First-principles data

According to MACE-MPA-0 (machine-learned potential), PdCo3 [No. 187] has a Hill shear modulus of 86.74 GPa, a Young's modulus (Voigt–Reuss–Hill average) of 225.9 GPa, an elastic tensor component C11 of 322.9 GPa, an elastic tensor component C12 of 147.2 GPa, an elastic tensor component C13 of 104.4 GPa and an elastic tensor component C33 of 354.9 GPa.
According to PET-MAD-S 1.6 (machine-learned potential), CsRbFCl [No. 123] has a Hill shear modulus of 9.43 GPa, a Young's modulus (Voigt–Reuss–Hill average) of 24.05 GPa, an elastic tensor component C11 of 27.56 GPa, an elastic tensor component C12 of 16.57 GPa, an elastic tensor component C13 of 6.45 GPa and an elastic tensor component C33 of 46.93 GPa.
At the PET-OMAD-S+D3(BJ) (machine-learned potential) level, LiInW2O8 [P2] shows a Hill shear modulus of 50.06 GPa, a Young's modulus (Voigt–Reuss–Hill average) of 131.4 GPa, a Poisson's ratio (Voigt–Reuss–Hill average) of 0.313, a polycrystalline longitudinal sound velocity of 4.942 km/s, a transverse acoustic velocity vT in polycrystalline form of 2.579 km/s and a Debye temperature from elastic constants of 382.2 K.
At the PET-OMAD-S (machine-learned potential) level, TaVC2 [P4/mmm] shows a Hill shear modulus of 168.1 GPa, a Young's modulus (Voigt–Reuss–Hill average) of 424.6 GPa, an elastic tensor component C11 of 522.2 GPa, an elastic tensor component C12 of 244.6 GPa, an elastic tensor component C13 of 128.9 GPa and an elastic tensor component C33 of 635.8 GPa.
In experiments on unstrained CdS (P63mc), the Young's modulus is 42 GPa and the C13 is 51 GPa. In experiments on unstrained CdS (greenockite, P63mc), the C11 is 86.5 GPa (single crystal, 298 K). In experiments on unstrained CdS (hexagonal (6mm), P63mc), the C12 is 52.1 GPa (single crystal). In experiments on unstrained CdS (hexagonal, P63mc), the shear modulus is 15 GPa (293 K, polycrystal average from single-crystal data). According to DFT-PBE, CdS [No. 186] (lattice fixed to that of HgS) has a Hill shear modulus of 17.93 GPa, a Young's modulus (Voigt–Reuss–Hill average) of 47.53 GPa, an elastic tensor component C11 of 71.05 GPa, an elastic tensor component C12 of 35.99 GPa and an elastic tensor component C13 of 29.04 GPa.
According to PET-OMat-S (machine-learned potential), ErZrC4 [No. 47] has a Hill shear modulus of 49.25 GPa, a Young's modulus (Voigt–Reuss–Hill average) of 133.8 GPa, a Poisson's ratio (Voigt–Reuss–Hill average) of 0.359, a polycrystalline longitudinal sound velocity of 5.247 km/s, a transverse acoustic velocity vT in polycrystalline form of 2.461 km/s and a Debye temperature from elastic constants of 377.4 K.
At the SevenNet-0 (machine-learned potential) level, PdNi7 [No. 47] shows a Hill shear modulus of 69.45 GPa and a Young's modulus (Voigt–Reuss–Hill average) of 188.3 GPa.
According to MACE-MPA-0 (machine-learned potential), Ta4PtAl11 [No. 21] has a Hill shear modulus of 99.40 GPa and a Young's modulus (Voigt–Reuss–Hill average) of 250.3 GPa.
At the PET-OMat-S (machine-learned potential) level, HfSi5N8 [R-3m] shows a Hill shear modulus of 192.9 GPa, a Young's modulus (Voigt–Reuss–Hill average) of 459.5 GPa, an elastic tensor component C11 of 555.8 GPa, an elastic tensor component C12 of 114.5 GPa, an elastic tensor component C13 of 105.3 GPa and an elastic tensor component C33 of 477.0 GPa.
According to MACE-MPA-0 (machine-learned potential), Cu2MnTiS4 [No. 121] (remark: not the ground state) has a Hill shear modulus of 17.70 GPa, a Young's modulus (Voigt–Reuss–Hill average) of 48.91 GPa, an elastic tensor component C11 of 82.63 GPa, an elastic tensor component C12 of 63.28 GPa, an elastic tensor component C13 of 60.87 GPa and an elastic tensor component C33 of 83.31 GPa.
Experimentally, AlN (P63mc) has a shear modulus of 131 GPa, a Young's modulus of 320 GPa (295 K, ultrasonic pulse-echo overlap), a Poisson's ratio of 0.24 (ceramic, 298 K, hot-pressed) and a Vickers hardness of 1200 kgf/mm² (hexagonal). At the DFT-PBEsol level, wurtzite AlN [P63mc] shows a Hill shear modulus of 119.3 GPa, a Young's modulus (Voigt–Reuss–Hill average) of 298.9 GPa, a total energy per atom referenced to the zinc-blende (B3) structure of -21.70 meV per atom, a Poisson's ratio (Voigt–Reuss–Hill average) of 0.253 and a HV (empirical estimate) of 18.01 GPa.
At the MACE-MPA-0 (machine-learned potential) level, MgZnGe2O6 [No. 8] shows a Hill shear modulus of 55.74 GPa, a Young's modulus (Voigt–Reuss–Hill average) of 143.5 GPa, a Poisson's ratio (Voigt–Reuss–Hill average) of 0.287, a polycrystalline longitudinal sound velocity of 6.249 km/s, a transverse acoustic velocity vT in polycrystalline form of 3.416 km/s and a Debye temperature from elastic constants of 502.4 K.
According to MACE-MPA-0 (machine-learned potential), wurtzite MgTe [No. 186] has a Hill shear modulus of 12.13 GPa, a Young's modulus (Voigt–Reuss–Hill average) of 32.57 GPa, an elastic tensor component C11 of 50.29 GPa, an elastic tensor component C12 of 27.97 GPa, an elastic tensor component C13 of 22.55 GPa and an elastic tensor component C33 of 63.87 GPa.
At the DFT-PBE level, Ag3BrI2 [No. 164] shows a Hill shear modulus of 9.54 GPa, a Young's modulus (Voigt–Reuss–Hill average) of 26.30 GPa, an elastic tensor component C11 of 49.03 GPa, an elastic tensor component C12 of 30.03 GPa and an elastic tensor component C13 of 29.62 GPa.
According to DFT (LDA), InGaN2 [No. 156] has a Hill shear modulus of 73.97 GPa, a Young's modulus (Voigt–Reuss–Hill average) of 193.3 GPa, an elastic tensor component C11 of 266.4 GPa, an elastic tensor component C12 of 115.1 GPa and an elastic tensor component C13 of 102.5 GPa.
According to MACE-MPA-0 (machine-learned potential), AlP [No. 187] has a Hill shear modulus of 31.78 GPa, a Young's modulus (Voigt–Reuss–Hill average) of 86.19 GPa, a total energy per atom referenced to the zinc-blende (B3) structure of 471.9 meV per atom and a Poisson's ratio (Voigt–Reuss–Hill average) of 0.356.
At the PET-MAD-S 1.6 (machine-learned potential) level, Ga4Al2As5Sb [No. 6] shows a Hill shear modulus of 37.34 GPa and a Young's modulus (Voigt–Reuss–Hill average) of 93.13 GPa.
According to GFN1-xTB (tight binding), WTiMo2S8 [No. 187] (remark: doubtful: it relaxed to a cell whose proportions differ from the given one's by over 8%) has a Hill shear modulus of 22.21 GPa, a Young's modulus (Voigt–Reuss–Hill average) of 58.93 GPa, an elastic tensor component C11 of 157.9 GPa, an elastic tensor component C12 of 44.98 GPa and an elastic tensor component C13 of 14.27 GPa.
According to SevenNet-l3i5 (machine-learned potential), Ta2As3 [No. 12] has a Hill shear modulus of 42.97 GPa, a Young's modulus (Voigt–Reuss–Hill average) of 113.2 GPa, a Poisson's ratio (Voigt–Reuss–Hill average) of 0.317, a polycrystalline longitudinal sound velocity of 3.963 km/s, a transverse acoustic velocity vT in polycrystalline form of 2.053 km/s and a Debye temperature from elastic constants of 255.9 K.
According to PET-OMat-S (machine-learned potential), NbCoSi [No. 189] has a Hill shear modulus of 91.36 GPa, a Young's modulus (Voigt–Reuss–Hill average) of 237.7 GPa, an elastic tensor component C11 of 305.2 GPa, an elastic tensor component C12 of 126.0 GPa, an elastic tensor component C13 of 167.6 GPa and an elastic tensor component C33 of 258.5 GPa.
At the PET-OMat-S (machine-learned potential) level, ScInAlN3 [No. 156] shows a Hill shear modulus of 109.6 GPa, a Young's modulus (Voigt–Reuss–Hill average) of 276.4 GPa, an elastic tensor component C11 of 359.2 GPa, an elastic tensor component C12 of 132.2 GPa, an elastic tensor component C13 of 84.78 GPa and an elastic tensor component C33 of 407.0 GPa.
According to DFT-PBEsol, Ca3Ag3P2Bi [No. 174] (remark: doubtful) has a Hill shear modulus of 40.45 GPa, a Young's modulus (Voigt–Reuss–Hill average) of 102.0 GPa, an elastic tensor component C11 of 121.3 GPa, an elastic tensor component C12 of 45.29 GPa, an elastic tensor component C13 of 45.86 GPa and an elastic tensor component C33 of 123.1 GPa.
At the PET-MAD-S 1.6 (machine-learned potential) level, SnSi7 [P-43m] shows a Hill shear modulus of 46.93 GPa, a Young's modulus (Voigt–Reuss–Hill average) of 117.5 GPa, an elastic tensor component C11 of 124.8 GPa, an elastic tensor component C12 of 55.72 GPa, an elastic tensor component C44 of 57.63 GPa and a Poisson's ratio (Voigt–Reuss–Hill average) of 0.251.
At the rigid-ion Morse (force field) level, Mg3ZnSi2O8 [No. 166] shows a Hill shear modulus of 100.5 GPa, a Young's modulus (Voigt–Reuss–Hill average) of 255.4 GPa, an elastic tensor component C11 of 323.4 GPa, an elastic tensor component C12 of 121.6 GPa, an elastic tensor component C13 of 110.6 GPa and an elastic tensor component C33 of 337.5 GPa.